DFT results

formula; space group; case; method; V/N [Å³ per atom]; expt.
barium strontium tin oxide Ba3SrSn4O12; Pmm2; -; MACE-MPA-0 (machine-learned potential); 14.4; -
lead tin arsenide PbSnAs2; R3m; at 4 GPa; PET-OMAD-S+D3(BJ) (machine-learned potential); 27.9; -
tantalum niobium oxide TaNbO5; Pm; -; GGA-PBE; 14.1; -
IrAs; P63/mmc; -; r²SCAN; 16.6; -
TiSO5; Pnma; -1.6% biaxial strain in the (001) plane; GGA-PBEsol; 13.5; unstrained TiSO5 (Pnma): volume 12.95 Å³/atom (298 K, diffraction)
hafnium titanium oxide HfTi3O8; P2; -; MACE-MPA-0 (machine-learned potential); 11.0; -
TiTaMo4 intermetallic; P2/m; +0.75% biaxial strain in the (001) plane; EAM (force field); 16.4; -
gallium aluminum phosphide GaAlP2; P-4m2; +0.5% biaxial strain in the (001) plane; SevenNet-l3i5 (machine-learned potential); 20.9; -
TiGe; P63/mmc; -; GGA-PBEsol; 20.9; -
magnesium zinc oxide Mg5ZnO6; C2/m; +1% biaxial strain in the (001) plane; rigid-ion Morse (force field); 9.6; -
In3B5N8; P3m1; -; PBE+D3(BJ); 11.4; -
Ga4Se3Te3; C2; -; PET-OMAD-S (machine-learned potential); 27.6; -
La2TiGaO6; P4/mmm; at 5 GPa; SevenNet-0 (machine-learned potential); 11.9; -
Pt2PdNiSi4; Pm; -1% uniaxial strain along [001]; GGA-PBE; 14.5; -
GaCl2 (gallium dichloride); Pnna; -; GGA-PBEsol; 26.5; volume 27.92 Å³/atom (diffraction)
B2 ScCd; Pm-3m; at 1 GPa; r²SCAN; 21.5; -
ScMoGa2 intermetallic; Pmm2; +1% biaxial strain in the (001) plane; GGA-PBE; 17.6; -
MnFeCo3Ni3 intermetallic; P4mm; +1.5% uniaxial strain along [001]; CHGNet 0.3.0 (machine-learned potential); 10.9; -
silver iodide Ag2I3; R-3c; -; GFN1-xTB (tight binding); 32.3; -
NbNBr; P3m1; -; PBE+D3(BJ); 17.4; -
Rb2PdI6 (rubidium hexaiodopalladate); Fm-3m; +1.5% uniaxial strain along [111]; GGA-PBEsol; 37.7; unstrained Rb2PdI6 (Fm-3m): volume 38.87 Å³/atom (diffraction)
calcium barium oxide CaBa3O8; R-3; -; GGA-PBE; 18.0; -
CsBrF; I4/mmm; -1.5% biaxial strain in the (001) plane; GGA-PBEsol; 29.2; -
mercury zinc sulfide HgZn3S4; P3m1; +1.5% biaxial strain in the (0001) plane; PET-OMat-S (machine-learned potential); 22.2; -